Computed values

crystal & space group & system & theory & remark & result & measured \\
\hline
C2TaZr & Fd-3m, no. 227 & - & MACE-MPA-0 (machine-learned potential) & - & formation energy -0.8 eV per atom & - \\
Ge4NiRu & R-3m, no. 166 & +2% biaxial strain in the (10-10) plane & DFT-PBEsol & - & volume 16 Å³ per atom & - \\
NiIrZnSi & F-43m & at 6 GPa & DFT-PBE & - & lowest optical phonon at the zone centre (negative if imaginary) 144.8 cm⁻¹ & - \\
Mg2ZnO3 & P-3m1 & -3% uniaxial strain along [0001] & PBE+D3 & - & energy relative to the unstrained cell 7.971 meV/atom; uniaxial stress, positive in tension -8.645 GPa & - \\
Mo3N4Ti & P-3m1, no. 164 & +2% biaxial strain in the (0001) plane & DFT (LDA) & - & volume 10 Å³ per atom & - \\
Ni3PtSi4 & Pmc2_1, no. 26 & +3% biaxial strain in the (001) plane & revTPSS & - & density of states within about 0.4 eV of the Fermi level 0.342 states/eV per atom & - \\
CdZnSSe & P3m1 & - & DFT (LDA) & - & theoretical smallest direct gap 0.970 eV & Cd0.5Zn0.5S0.5Se0.5 (wurtzite, P63mc): band gap = 2.45 eV (film, 300 K, optical transmission) \\
Ir5Th & P6/mmm, no. 191 & - & DFT (LDA) & - & density of states within about 0.2 eV of the Fermi level 1.110 states/eV per atom & - \\
As2Ga3P & Cm, no. 8 & +1.2% uniaxial strain along [001] & DFT-PBE & - & mean electron effective mass 0.04 electron masses & - \\
monoclinic Ag3O4V & - & -2.25% biaxial strain in the (001) plane & DFT-r2SCAN & doubtful: two programs disagree under PBEsol & longest distance from Ag to its first shell of neighbours 2.435 Å & - \\
cubic Cl6K2Sn & Fm-3m, no. 225 & +2% uniaxial strain along [111] & DFT-r2SCAN & - & lattice constant a 10.04 Å; density 2.691 g/cm³; mean distance to the nearest neighbour 2.682 Å; shortest distance from Sn to its first shell of neighbours 2.443 Å; longest distance from Sn to its first shell of neighbours 2.443 Å; mean transverse strain -0.405 % & unstrained Cl6K2Sn (K2PtCl6 type (J1_1), Fm-3m): a = 9.99 Å; unstrained Cl6K2Sn (cubic I1_1, Fm-3m): density = 2.7 g/cm³ \\
GeHf3O8 & P-4m2, no. 115 & - & HSE06@PBE & - & theoretical smallest direct gap 6.157 eV & - \\
VSnTe4 & - & sheet & vdW-DF-cx & - & work function 5.0 eV & - \\
MoNbAl6 & C2/m & at 8 GPa & CHGNet 0.3.0 (machine-learned potential) & - & volume 15 Å³ per atom & - \\
AlO6Pb2Ta & Pmm2, no. 25 & - & DFT-PBE & doubtful & mean electron effective mass 0.45 electron masses & - \\
PbS & - & two-dimensional structure & DFT-PBEsol & - & ionization potential 4.4 eV & - \\
HfSnS4 & P-3m1 & - & DFT (LDA) & - & hole mass (harmonic mean over directions) 0.666 m_e & - \\
WMo3S6Se2 & Pmm2 & - & PBE+D3(BJ) & - & theoretical band gap 0.8 eV & - \\
Nd2MnO4 & I4/mmm & - & DFT-PBE & - & volume 14 Å³ per atom & - \\
MoSi6W2 & C222, no. 21 & at 12 GPa & DFT-PBE & - & theoretical band gap 0.0 eV & - \\
CuPt-ordered AsIn2Sb & - & - & DFT-r2SCAN & - & elastic constant C44 21.80 GPa; Poisson's ratio (Hill average) 0.284; Vickers hardness (empirical estimate) 3.714 GPa; longitudinal speed of sound in a polycrystal 3.833 km/s; transverse speed of sound in a polycrystal 2.104 km/s; elastic Debye temperature 220.3 K & - \\
cubic Na3SbSe4 & I-43m & +2% biaxial strain in the (001) plane & DFT-PBEsol & - & lowest optical phonon at the zone centre (negative if imaginary) 51.31 cm⁻¹ & - \\
HgZnS2 & P3m1 & +1.6% uniaxial strain along [0001] & PW91 & - & energy relative to the unstrained cell 1.416 meV/atom; uniaxial stress, positive in tension 1.244 GPa & - \\
Ca2CdGe & Fmmm, no. 69 & - & revPBE & - & volume 27 Å³ per atom & - \\